Simulation summary

Li2Mn2GeO5 [P21] was studied in HSE06, where its computed band gap equals 2.83 eV.
chalcopyrite CdSiAs2 [I-42d] was studied in r²SCAN+rVV10, where its computed band gap equals 1.15 eV. Experiment gives CdSiAs2 (I-42d) a band gap of 1.55 eV (chalcopyrite, at Γ).
PdRu2O4 [P1] was studied in r2SCAN, where its computed band gap equals 0.00 eV.
Within r²SCAN+rVV10, CuPCl [C2/m, No. 12] is found to have a computed band gap of 0.00 eV.
Within GW (G0W0@r²SCAN), orthorhombic MgSiN2 [Pna21] is found to have a computed band gap of 6.30 eV. When it is measured, the band gap is 5.6 eV (wurtzite-type superstructure, orthorhombic, powder, X-ray absorption and emission spectroscopy).
CuFeVO₅ (copper iron vanadium oxide) [C2/c, No. 15] was studied in HSE06, where its computed band gap equals 2.88 eV.
Y2MgAl4TiO12 [Pm] was studied in HSE06, where its computed band gap equals 4.40 eV.
MoAu₃P₂ (molybdenum gold phosphide) [P2₁/m, No. 11] was studied in r²SCAN+rVV10, where its computed band gap equals 0.00 eV.
Within r2SCAN, Al₄SiC₂ [P6₃/mmc, No. 194] is found to have a computed band gap of 0.00 eV.
Within r²SCAN+rVV10, BiScSnO₅ (bismuth scandium tin oxide) [P2₁2₁2₁, No. 19] is found to have a computed band gap of 3.86 eV.
Within HSE06, BaHf15O31 [P1] is found to have a computed band gap of 4.92 eV.
Within r2SCAN, intermetallic Ti₂Mo₃Al₅ [I4̄, No. 82] is found to have a computed band gap of 0.00 eV.